Simulation summary

r2SCAN meta-GGA run on O2Zr in C2/c finished: D_calc = 4.45 g cm⁻³, decomposition energy (negative if stable) = 166 meV atom⁻¹, cohesive energy = 7.37 eV atom⁻¹ [experiment: O2Zr (monoclinic, P21/c): cohesive energy = 7.63 eV per atom (atomization enthalpy at 298 K, thermochemical cycle); O2Zr (phase not stated): density = 5.76 g/cm³]
r2SCAN meta-GGA run on Au2O5Pt2Zr in Pm finished: atomic volume = 13 Å³/atom
r2SCAN meta-GGA run on IrO5Y2 in P2_1/c finished: E_form = -2.7 eV atom⁻¹
r2SCAN+rVV10 run on S4SnTl4 in P2/m, (001) slab finished: ionisation energy = 5.1 eV
r2SCAN+rVV10 run on Sc2SeTe2 in P-1 finished: net spin moment = 0.0 Bohr magnetons per atom
r2SCAN meta-GGA run on Se5Sr3Zr in P-6m2 finished: D_calc = 4.40 g cm⁻³, decomposition energy (negative if stable) = 228 meV atom⁻¹, cohesive energy = 4.52 eV atom⁻¹, density of states at the Fermi energy = 0.05 per eV per atom
HSE06 hybrid DFT run on BFMg2N2 in R-3m finished: theoretical band-gap energy = 4.3 eV
r2SCAN with spin-orbit coupling, self-consistent run on FeCoGe4 in P4/nbm finished: magnetic anisotropy energy density K calculated self-consistently with r²SCAN = 0.82 MJ/m³, MCA energy per magnetic atom calculated self-consistently with r²SCAN = 0.435 meV
r2SCAN meta-GGA run on Al4Ge5Pt in P-3m1 finished: theoretical band-gap energy = 0.0 eV
HSE06 hybrid DFT run on CuFeO5V in C2/c finished: mean AM spin splitting at the HSE06 level = 0.074 eV
r2SCAN+U run on O5Sb2 in C2/c finished: bulk elastic modulus = 151 GPa
r2SCAN meta-GGA run on AgO5RuTa in P2_1/c finished: decomposition energy (negative if stable) = 47 meV atom⁻¹, density of states at the Fermi energy = 0.08 per eV per atom
r2SCAN+rVV10 run on mackinawite (FeS) finished: atomic volume = 18 Å³/atom [experiment: volume = 16.98 Å³/atom (diffraction)]
r2SCAN+rVV10 run on OSeW in P3m1 finished: D_calc = 9.43 g cm⁻³, decomposition energy (negative if stable) = 243 meV atom⁻¹, cohesive energy = 5.79 eV atom⁻¹
r2SCAN meta-GGA run on Cd2O5Zn3 in P4/mmm finished: D_calc = 7.04 g cm⁻³, decomposition energy (negative if stable) = 170 meV atom⁻¹, cohesive energy = 3.39 eV atom⁻¹, density of states at the Fermi energy = 0.01 per eV per atom
DFT (PBEsol) run on Mg2NiRh5Si2 in P4/mbm, (100) slab finished: work function φ = 4.1 eV